Simulation summary

DFT-r2SCAN predicts that NaLiV2O6 in C2/c has a largest on-site spin moment of 0.000 Bohr magnetons.
DFT-PBE predicts that H2PbRu2As2O10 in C2/m (remark: not the ground state) has a largest on-site spin moment of 0.794 Bohr magnetons.
DFT-PBEsol predicts that an atomically thin sheet of Ge2MoCrTe6 (ε_biax = +1% in plane) has a largest on-site spin moment of 3.255 Bohr magnetons.
DFT-PBE gives LaFe4Sn2 in P42/mnm a largest on-site spin moment of 2.340 Bohr magnetons.
AM05 predicts that NaCrO2 in C2/m has a largest on-site spin moment of 2.725 Bohr magnetons.
PBE+U predicts that CuFeMo2O8 in C2/c has a largest on-site spin moment of 4.290 Bohr magnetons.
DFT (LDA) predicts that CsMnI3 in P63/mmc ([1-100], [0001] shear strain component = +1.2%) has a largest on-site spin moment of 4.202 Bohr magnetons, an energy difference ΔE with respect to the unstrained lattice of 0.081 meV atom⁻¹ and a shear stress τ of 0.053 GPa. In the lab, unstrained CsMnI3 (P63/mmc) shows an ordered moment of 3.7 μB (powder, for Mn, neutron diffraction).
PBE+U predicts that FeVAlO4 in Imma has a largest on-site spin moment of 3.710 Bohr magnetons.